In the lab, unstrained MoN (Bh, P-6m2) shows a = 2.87, c = 2.81 Å. In the lab, unstrained MoN (hexagonal) shows a density of 9.18 g/cm³ (theoretical density).
Q: What does GGA-PBEsol give for delta1-molybdenum mononitride (-2% uniaxial strain along [1-100])?
A: The lattice parameter along the a axis is 2.806 Å, the c-axis lattice parameter is 2.841 Å, the mass per unit volume is 9.310 g/cm^3, the mean distance to the closest neighbouring atom is 2.152 Å, the shortest Mo–neighbor distance in the first coordination shell is 2.152 Å and the longest Mo–X distance (X = first-shell neighbor) is 2.168 Å.

Q: What does GGA-PBEsol give for monoclinic ordered Hf0.25Zr0.25Ti0.5O2 in Pm, monoclinic?
A: The lattice parameter along the a axis is 5.260 Å, the lattice constant b is 3.362 Å, the c-axis lattice parameter is 7.427 Å, the mass per unit volume is 6.432 g/cm^3, the mean distance to the closest neighbouring atom is 1.977 Å and the angle β between the conventional lattice vectors a and c is 104.1 degrees.

In experiments on BPO4 (P3121) at ambient pressure, a = 4.46, c = 9.9 Å (diffraction). In experiments on BPO4 (quartz type, P3121) at ambient pressure, the density is 3.069 g/cm³ (X-ray density).
Task: estimate the GGA-PBEsol result for trigonal BPO4 (boron phosphate) in P3_121, trigonal (at 15 GPa).
Answer: lattice parameter along the a axis 4.259 Å, c-axis lattice parameter 9.695 Å, mass per unit volume 3.459 g/cm^3, mean distance to the closest neighbouring atom 1.458 Å and average distance from the B site to its 4 nearest neighbors 1.447 Å

Task: estimate the GGA-PBEsol result for Sc2GaAlO6 in P-6m2.
Answer: lattice parameter along the a axis 3.254 Å, c-axis lattice parameter 11.61 Å, mass per unit volume 4.408 g/cm^3, mean distance to the closest neighbouring atom 1.939 Å, shortest Ga–neighbor distance in the first coordination shell 1.879 Å and longest Ga–X distance (X = first-shell neighbor) 1.966 Å

Task: estimate the GGA-PBEsol result for rhombohedral BiLa2MgO6 in R-3, rhombohedral.
Answer: lattice parameter along the a axis 5.900 Å, c-axis lattice parameter 13.94 Å, mass per unit volume 7.194 g/cm^3 and mean distance to the closest neighbouring atom 2.148 Å

Q: What does PBE+U give for monoclinic LiO12V7 in C2/m, monoclinic?
A: The lattice parameter along the a axis is 10.49 Å, the lattice constant b is 7.514 Å, the c-axis lattice parameter is 7.485 Å and the angle β between the conventional lattice vectors a and c is 133.9 degrees.

Task: estimate the GGA-PBE result for trigonal Al2GaN3 in P3m1, trigonal (-0.5% biaxial strain in the (0001) plane).
Answer: lattice parameter along the a axis 3.142 Å, c-axis lattice parameter 15.33 Å, mass per unit volume 4.199 g/cm^3, mean distance to the closest neighbouring atom 1.915 Å, shortest N–neighbor distance in the first coordination shell 1.907 Å and longest N–X distance (X = first-shell neighbor) 1.987 Å

Experiment gives RbAuO2 (Cmcm) a = 4.56, b = 12.3, c = 5.96 Å (diffraction, on the paper's own axes). Experiment gives unstrained RbAuO2 (KCuO2 type, Cmcm) a density of 6.2 g/cm³ (X-ray diffraction).
Q: What does GGA-PBEsol give for RbAuO2 in Cmcm (+0.8% biaxial strain in the (001) plane)?
A: The lattice parameter along the a axis is 4.764 Å, the lattice constant b is 12.19 Å, the c-axis lattice parameter is 6.017 Å, the mass per unit volume is 5.976 g/cm^3, the mean distance to the closest neighbouring atom is 2.207 Å and the shortest Rb–neighbor distance in the first coordination shell is 2.806 Å.

Task: estimate the PBE+D3(BJ) result for hexagonal S4TaW in P-6m2, hexagonal (+0.5% biaxial strain in the (0001) plane).
Answer: lattice parameter along the a axis 3.242 Å, c-axis lattice parameter 12.02 Å, mass per unit volume 7.482 g/cm^3, mean distance to the closest neighbouring atom 2.439 Å, shortest S–neighbor distance in the first coordination shell 2.425 Å and longest S–X distance (X = first-shell neighbor) 2.453 Å

When Co5Th (P6/mmm) is measured, a = 5.005, c = 3.987 Å (CaZn5 type).
Q: What does GGA-PBEsol give for CaCu5-type Co5Th?
A: The lattice parameter along the a axis is 4.860 Å, the c-axis lattice parameter is 3.965 Å, the mass per unit volume is 10.78 g/cm^3 and the mean distance to the closest neighbouring atom is 2.492 Å.

In the lab, InKTe2 (I4/mcm) shows a = 8.598, c = 7.312 Å (296 K, diffraction).
Q: What does GGA-PBE give for tetragonal InKTe2 in I4/mcm, tetragonal?
A: The lattice parameter along the a axis is 8.823 Å, the c-axis lattice parameter is 7.449 Å, the mass per unit volume is 4.686 g/cm^3, the mean distance to the closest neighbouring atom is 3.077 Å, the shortest K–neighbor distance in the first coordination shell is 3.724 Å and the longest K–X distance (X = first-shell neighbor) is 3.755 Å.

Task: estimate the GGA-PBEsol result for cubic EuO6SrTi2 in Fm-3m, cubic (at 9 GPa).
Answer: lattice parameter along the a axis 7.663 Å, mass per unit volume 6.368 g/cm^3, mean distance to the closest neighbouring atom 2.074 Å, shortest O–neighbor distance in the first coordination shell 1.916 Å, longest O–X distance (X = first-shell neighbor) 1.916 Å and volume strain ε_V -4.229 %

Q: What does GGA-PBEsol give for rhombohedral ordered ZnS0.2Te0.8 in R3m, rhombohedral?
A: The lattice parameter along the a axis is 4.201 Å, the c-axis lattice parameter is 51.34 Å, the mass per unit volume is 5.519 g/cm^3, the mean distance to the closest neighbouring atom is 2.533 Å, the shortest Te–neighbor distance in the first coordination shell is 2.596 Å and the longest Te–X distance (X = first-shell neighbor) is 2.628 Å.

Q: What does GGA-PBEsol give for tetragonal BiScO3 (bismuth scandate) in P4mm, tetragonal (at 16 GPa)?
A: The lattice parameter along the a axis is 3.794 Å, the c-axis lattice parameter is 4.293 Å, the mass per unit volume is 8.112 g/cm^3, the mean distance to the closest neighbouring atom is 2.021 Å, the shortest Sc–neighbor distance in the first coordination shell is 1.915 Å and the longest Sc–X distance (X = first-shell neighbor) is 1.981 Å.

Task: estimate the r²SCAN result for rhombohedral GaInO3 in R32, rhombohedral (+1.5% uniaxial strain along [0001]).
Answer: lattice parameter along the a axis 5.261 Å, c-axis lattice parameter 14.14 Å, mass per unit volume 6.835 g/cm^3, mean distance to the closest neighbouring atom 2.035 Å, shortest In–neighbor distance in the first coordination shell 2.093 Å and longest In–X distance (X = first-shell neighbor) 2.278 Å

Task: estimate the GGA-PBEsol result for rhombohedral AlO6Y3 in R3, rhombohedral.
Answer: lattice parameter along the a axis 5.520 Å, c-axis lattice parameter 14.17 Å, mass per unit volume 5.191 g/cm^3 and mean distance to the closest neighbouring atom 2.031 Å